1. Al2 Ca1 N2 (P6_3/mmc, hexagonal): r2SCAN ΔE_f -1.1 eV atom⁻¹
2. Cr1 La3 S6(0 1 1) surface (Pnnm, orthorhombic): r2SCAN ionization potential 5.0 eV
3. Cs4 Ga3 Sb13 Zn7 (R3c, rhombohedral), temperature: 300: r2SCAN largest eigenvalue of κ_lat (r2SCAN, phonon BTE, T = 300 K) 1.25 W/(m·K), average LTC at 300 K excluding isotope scattering, from r2SCAN Boltzmann transport calculations 1.25 W/(m·K), four-phonon contribution to the total scattering rate of heat-carrying phonons at 300 K (BTE, r2SCAN) 9.5 %, phonon MFP at 50% of cumulative κ_L at 300 K from the Boltzmann transport equation with r2SCAN 63.4 nm, aa component of the lattice thermal conductivity tensor at 300 K (BTE with r2SCAN force constants) 1.25 W/(m·K), phonon thermal conductivity along b at 300 K from r²SCAN Boltzmann transport calculations 1.25 W/(m·K)
4. K1 Lu1 Pt2 (R-3m, rhombohedral): r²SCAN+rVV10 K_0 31 GPa
5. Bi1 K1 O12 Sr2 Ti4 (P4mm, tetragonal): r2SCAN density ρ 5.44 g/cc, cohesion energy 6.04 eV atom⁻¹
6. Tl2Pb2ZrTe5 (P41): HSE06 calculated band gap E_g 1.1 eV
7. Cu2 Se3 Si1 (Cc, monoclinic): r²SCANh high-frequency dielectric constant ε_∞ 8.55, lowest zone-centre optical mode frequency 53 1/cm, ω_max(Γ) with LO–TO splitting 462 1/cm
8. Ga1 Ge1 In1 N4 Zn1 (I-4, tetragonal): HSE06 calculated band gap E_g 1.9 eV
9. Al1 Co1 Ga1(0 1 0) surface (Pnma, orthorhombic), without spin polarization: r2SCAN E_surf 1.7 J/m2
10. Ga4As3P (P-43m): r2SCAN ΔE_f -0.5 eV atom⁻¹
11. O6 Ta1 V2 (P4_1, tetragonal), temperature: 300: Boltzmann equation in the hybrid HSE06 average phonon broadening relative to mode frequency at 300 K from the BTE with the HSE06 hybrid functional 2.58 %
12. Be13 Li3 Pd2 (P-6m2, hexagonal): r2SCAN modulus of rigidity 81 GPa, Young's modulus E 194 GPa
13. Ca2 Mo2 O12 Rb3 V1 (Cc, monoclinic): r2SCAN high-frequency dielectric constant ε_∞ (r2SCAN) 2.95
14. C3 N1 Nb1 Ti3 (Pm-3m, cubic): r2SCAN total magnetic moment per atom 0.0 μ_B/atom
15. Ag1 Ca1 (Cmcm, orthorhombic): r²SCAN+rVV10 ΔE_f -0.3 eV atom⁻¹; vs experiment: formation enthalpy = -0.2902 eV/atom (alpha-TlI type, solution calorimetry)
16. Ga2Se5 (Pnn2): evGW0 calculated band gap E_g 2.3 eV